Within GGA-PBEsol, Al is found to have a direction-averaged ω<sub>p</sub> of 12.41 eV and a bulk resistivity × MFP, directional mean of 5.056 10⁻¹⁶ Ω m². Experiment gives it a plasma energy of 14.76 eV (Drude fit to measurements, epsilon infinity taken as 1) and a product of resistivity and mean free path of 7.6 10⁻¹⁶ Ω m² (single crystal, by Fuchs' model, residual resistivity against thickness).
The (11-20) surface of InGaZnO4 (R3m) (8.4 Å film) was studied in GGA-PBE, where its VBM depth below vacuum equals 6.09 eV.
Within PET-OMat-S (machine-learned potential), Ca<sub>2</sub>MgCdN<sub>2</sub>I<sub>2</sub> (No. 35) is found to have an incompressibility of 39 GPa.
Sc<sub>2</sub>InN<sub>3</sub>(100) surface (No. 12) (4.7 Å slab) was studied in GGA-PBE, where its work function Φ equals 3.94 eV.
ZnPb<sub>3</sub>O<sub>4</sub> (No. 99) was studied in r²SCAN, where its calculated max. energy gap near E<sub>F</sub> equals 1.883 eV and its calculated E<sub>LUMO</sub> − E<sub>HOMO</sub> equals 1.883 eV.
A15 Nb<sub>3</sub>Pb was studied in PET-MAD-S 1.6 (machine-learned potential), where its average volume per atom equals 19.3 Å³ per atom. When it is measured, the volume is 18.30 Å³/atom (diffraction).
Within r²SCAN, the (11-20) surface of HgZnSeTe (R3m) (6.5 Å film) is found to have a VBM depth below vacuum of 5.48 eV.
Within GGA-PBEsol, a neutral Ga self-interstitial in GaAlN<sub>2</sub> (No. 8) (48-atom supercell, elemental reference states) (remark: doubtful: it includes the strain energy of another functional's geometry) is found to have a defect formation enthalpy ΔH<sub>f</sub> of 8.14 eV.
alpha-HAlO<sub>2</sub>(010) surface (7.1 Å slab) was studied in GGA-PBEsol, where its EA equals 2.62 eV.
Within GGA-PBE, a neutral vacancy on the Ga sublattice in CuAu-ordered Ga<sub>2</sub>AsSb (No. 115) (32-atom supercell, elemental reference states) (remark: doubtful: it includes the strain energy of another functional's geometry) is found to have a defect formation enthalpy ΔH<sub>f</sub> of 1.79 eV.
Within PW91, a neutral vacancy on the Sb sublattice (next to 3 Al and 1 Ga) in GaAl<sub>2</sub>Sb<sub>3</sub> (No. 156) (simulation box of 24 atoms) (remark: doubtful) is found to have a net spin magnetic moment per cell of 0.216 Bohr magnetons and a maximum site-projected spin moment of 0.052 Bohr magnetons.
Within revPBE, MgCdZn<sub>2</sub>S<sub>4</sub>(11-20) surface (No. 156) (3.9 Å slab) is found to have a calculated min. direct gap of 3.190 eV.